Simulation summary

Within Boltzmann equation in r2SCAN, MgGa2SiN4 (I-42m) is found to have a relative coherence contribution to the lattice thermal conductivity at 300 K (BTE, r2SCAN) of 0.16 %, a κ_L,max/κ_L,min at 300 K (r2SCAN, BTE) of 1.10, a lattice thermal conductivity along the least conductive direction at 300 K (BTE, r2SCAN) of 80.95 W m⁻¹ K⁻¹, a mean phonon Γ/ω at 300 K (r2SCAN BTE) of 0.37 % and a r²SCAN-calculated mean κ_ph at 300 K of 86.3 W m⁻¹ K⁻¹.

Within Boltzmann equation in r2SCAN+rVV10, CdGa2SnP4 (Pc) is found to have a relative coherence contribution to the lattice thermal conductivity at 300 K (BTE, r2SCAN) of 0.31 %, a κ_L,max/κ_L,min at 300 K (r2SCAN, BTE) of 1.16, a lattice thermal conductivity along the least conductive direction at 300 K (BTE, r2SCAN) of 21.97 W m⁻¹ K⁻¹, a mean phonon Γ/ω at 300 K (r2SCAN BTE) of 0.38 % and a r²SCAN+rVV10 κ_l,avg at T = 300 K of 23.4 W m⁻¹ K⁻¹.

Within Boltzmann equation in r2SCAN, wurtzite-derived Zn2PN3 is found to have a relative coherence contribution to the lattice thermal conductivity at 300 K (BTE, r2SCAN) of 0.64 %, a κ_L,max/κ_L,min at 300 K (r2SCAN, BTE) of 1.25, a lattice thermal conductivity along the least conductive direction at 300 K (BTE, r2SCAN) of 26.88 W m⁻¹ K⁻¹, a mean phonon Γ/ω at 300 K (r2SCAN BTE) of 1.06 % and a r²SCAN-calculated mean κ_ph at 300 K of 30.1 W m⁻¹ K⁻¹.

As measured, ZnSnP2 (I-42d) has a thermal conductivity of 4.2 W/(m K) (polycrystal, 300 K, flash thermal diffusivity). chalcopyrite-type zinc tin diphosphide was studied in Boltzmann equation in r2SCAN, where its relative coherence contribution to the lattice thermal conductivity at 300 K (BTE, r2SCAN) equals 0.45 %, its κ_L,max/κ_L,min at 300 K (r2SCAN, BTE) equals 1.02, its lattice thermal conductivity along the least conductive direction at 300 K (BTE, r2SCAN) equals 37.97 W m⁻¹ K⁻¹, its mean phonon Γ/ω at 300 K (r2SCAN BTE) equals 0.36 % and its r²SCAN-calculated mean κ_ph at 300 K equals 38.28 W m⁻¹ K⁻¹.

SnGe2O6 (P321) was studied in Boltzmann equation in r2SCAN, where its relative coherence contribution to the lattice thermal conductivity at 300 K (BTE, r2SCAN) equals 2.92 %, its κ_L,max/κ_L,min at 300 K (r2SCAN, BTE) equals 1.07, its smallest principal value of the lattice thermal conductivity tensor at 300 K calculated with the r²SCAN functional equals 18.0 W m⁻¹ K⁻¹, its mean phonon Γ/ω at 300 K (r2SCAN BTE) equals 0.88 % and its r2SCAN BTE lattice thermal conductivity at 300 K, averaged over x, y and z equals 18.42 W m⁻¹ K⁻¹.

Zn3GeP2Se2 (Pm) was studied in Boltzmann equation in r2SCAN+rVV10, where its relative coherence contribution to the lattice thermal conductivity at 300 K (BTE, r2SCAN) equals 0.73 % and its mean phonon Γ/ω at 300 K (r2SCAN BTE) equals 0.99 %.

As measured, GaN (wurtzite, P63mc) has a thermal conductivity of 2.3 W/(cm K). 4H-GaN (P63mc) was studied in Boltzmann equation in r2SCAN, where its relative coherence contribution to the lattice thermal conductivity at 300 K (BTE, r2SCAN) equals 0.08 %, its κ_L,max/κ_L,min at 300 K (r2SCAN, BTE) equals 1.13, its lattice thermal conductivity along the least conductive direction at 300 K (BTE, r2SCAN) equals 162.59 W m⁻¹ K⁻¹, its mean phonon Γ/ω at 300 K (r2SCAN BTE) equals 0.16 %, its r2SCAN BTE lattice thermal conductivity at 300 K, averaged over x, y and z equals 177.04 W m⁻¹ K⁻¹ and its direction-averaged κ_L (r2SCAN, 300 K, 20 nm grains) equals 18.4 W m⁻¹ K⁻¹.

trirutile zinc tantalate was studied in Boltzmann equation in r2SCAN, where its relative coherence contribution to the lattice thermal conductivity at 300 K (BTE, r2SCAN) equals 15.41 %, its κ_L,max/κ_L,min at 300 K (r2SCAN, BTE) equals 1.14, its lattice thermal conductivity along the least conductive direction at 300 K (BTE, r2SCAN) equals 4.05 W m⁻¹ K⁻¹, its mean phonon Γ/ω at 300 K (r2SCAN BTE) equals 4.25 %, its r2SCAN BTE lattice thermal conductivity at 300 K, averaged over x, y and z equals 4.42 W m⁻¹ K⁻¹ and its direction-averaged κ_L (r2SCAN, 300 K, 20 nm grains) equals 2.7 W m⁻¹ K⁻¹.

Within Boltzmann equation in r2SCAN+rVV10, Sc2TeS2 (Immm) is found to have a relative coherence contribution to the lattice thermal conductivity at 300 K (BTE, r2SCAN) of 2.34 %, a κ_L,max/κ_L,min at 300 K (r2SCAN, BTE) of 1.72, a lattice thermal conductivity along the least conductive direction at 300 K (BTE, r2SCAN) of 4.66 W m⁻¹ K⁻¹, a mean relative phonon linewidth at 300 K (dispersion-corrected r2SCAN) of 3.3 % and a r2SCAN BTE lattice thermal conductivity at 300 K, averaged over x, y and z of 6.68 W m⁻¹ K⁻¹.

TaPtAl (P63/mmc) was studied in Boltzmann equation in r2SCAN, where its relative coherence contribution to the lattice thermal conductivity at 300 K (BTE, r2SCAN) equals 1.02 % and its mean phonon Γ/ω at 300 K (r2SCAN BTE) equals 1.42 %.

monoclinic digallium trisulfide was studied in Boltzmann equation in r2SCAN, where its relative coherence contribution to the lattice thermal conductivity at 300 K (BTE, r2SCAN) equals 1.19 %, its κ_L,max/κ_L,min at 300 K (r2SCAN, BTE) equals 1.70, its lattice thermal conductivity along the least conductive direction at 300 K (BTE, r2SCAN) equals 6.29 W m⁻¹ K⁻¹, its mean phonon Γ/ω at 300 K (r2SCAN BTE) equals 1.03 % and its r²SCAN-calculated mean κ_ph at 300 K equals 7.9 W m⁻¹ K⁻¹.

Ca6N2Te3 (R-3c) was studied in Boltzmann equation in r2SCAN+rVV10, where its relative coherence contribution to the lattice thermal conductivity at 300 K (BTE, r2SCAN) equals 10.02 %, its κ_L,max/κ_L,min at 300 K (r2SCAN, BTE) equals 1.53, its lattice thermal conductivity along the least conductive direction at 300 K (BTE, r2SCAN) equals 2.21 W m⁻¹ K⁻¹, its mean phonon Γ/ω at 300 K (r2SCAN BTE) equals 2.76 % and its r²SCAN+rVV10 κ_l,avg at T = 300 K equals 2.6 W m⁻¹ K⁻¹.

In the lab, MgSiO3 (enstatite, Pbca) shows a thermal conductivity of 4.34 W/(m K) (293 K). MgSiO3 post-perovskite (Cmcm) was studied in Boltzmann equation in r2SCAN, where its relative coherence contribution to the lattice thermal conductivity at 300 K (BTE, r2SCAN) equals 4.05 %, its κ_L,max/κ_L,min at 300 K (r2SCAN, BTE) equals 2.56, its lattice thermal conductivity along the least conductive direction at 300 K (BTE, r2SCAN) equals 9.96 W m⁻¹ K⁻¹, its mean phonon Γ/ω at 300 K (r2SCAN BTE) equals 1.72 % and its r²SCAN-calculated mean κ_ph at 300 K equals 17.1 W m⁻¹ K⁻¹.

Within Boltzmann equation in r2SCAN, Be2PtS3 (P-4m2) is found to have a relative coherence contribution to the lattice thermal conductivity at 300 K (BTE, r2SCAN) of 0.52 %, a κ_L,max/κ_L,min at 300 K (r2SCAN, BTE) of 7.01, a lattice thermal conductivity along the least conductive direction at 300 K (BTE, r2SCAN) of 8.59 W m⁻¹ K⁻¹, a mean phonon Γ/ω at 300 K (r2SCAN BTE) of 0.30 % and a r²SCAN-calculated mean κ_ph at 300 K of 43.0 W m⁻¹ K⁻¹.

Pt2SeS (P-4m2) was studied in Boltzmann equation in r2SCAN, where its relative coherence contribution to the lattice thermal conductivity at 300 K (BTE, r2SCAN) equals 0.05 %, its κ_L,max/κ_L,min at 300 K (r2SCAN, BTE) equals 1.18, its lattice thermal conductivity along the least conductive direction at 300 K (BTE, r2SCAN) equals 43.84 W m⁻¹ K⁻¹, its mean phonon Γ/ω at 300 K (r2SCAN BTE) equals 0.31 % and its r²SCAN-calculated mean κ_ph at 300 K equals 49.0 W m⁻¹ K⁻¹.

Within Boltzmann equation in r2SCAN+rVV10, KNaAl2Sb8 (P21/m) is found to have a relative coherence contribution to the lattice thermal conductivity at 300 K (BTE, r2SCAN) of 11.24 %, a κ_L,max/κ_L,min at 300 K (r2SCAN, BTE) of 3.98, a lattice thermal conductivity along the least conductive direction at 300 K (BTE, r2SCAN) of 0.49 W m⁻¹ K⁻¹, a mean phonon Γ/ω at 300 K (r2SCAN BTE) of 2.80 % and a r2SCAN BTE lattice thermal conductivity at 300 K, averaged over x, y and z of 0.98 W m⁻¹ K⁻¹.